First-principles data

r2SCAN predicts that Sr4V4O11 (space group C2/m) has a ΔH_f of -2.95 eV/atom.
r²SCAN+rVV10 gives monoclinic RbSb₅S₈ (space group Cm, monoclinic) a ΔH_f of -0.43 eV/atom.
r2SCAN predicts that tetragonal LaRh₂GeP (space group P4/nmm, tetragonal) has a ΔH_f of -1.08 eV/atom.
r2SCAN gives orthorhombic Fe₅Pt (space group Cmmm, orthorhombic) a ΔH_f of -0.16 eV/atom.
r²SCAN+rVV10 predicts that trigonal Mg₂Al₂Po₅ (space group P-3m1, trigonal) has a ΔH_f of -0.45 eV/atom.
HSE06 gives orthorhombic Cs₃Na₂Cl₅ (space group Immm, orthorhombic) a ΔH_f of -2.00 eV/atom.
r2SCAN predicts that orthorhombic La₃Fe (space group Pnma, orthorhombic) has a ΔH_f of 0.15 eV/atom.
r²SCAN+rVV10 gives TmCoO3 (space group Pnma) a ΔH_f of -2.76 eV/atom.
Measurements on ScRh3 (Pm-3m) find a formation enthalpy of -206.8 kJ/mol (powder, direct synthesis calorimetry). r2SCAN predicts that L12 ScRh₃ has a ΔH_f of -0.65 eV/atom.
In the lab, Na4FeO3 (Cc) shows a formation enthalpy of -1206 kJ/mol, or -1.562 eV/atom (298 K, acid solution calorimetry). r²SCAN+U gives monoclinic Na₄FeO₃ (space group Cc, monoclinic) a ΔH_f of -1.52 eV/atom.
r2SCAN gives HfCu6Al6 (space group Immm) a ΔH_f of -0.34 eV/atom.
r²SCAN+U predicts that orthorhombic NiTeO₃ (space group Pnma, orthorhombic) has a ΔH_f of -1.18 eV/atom.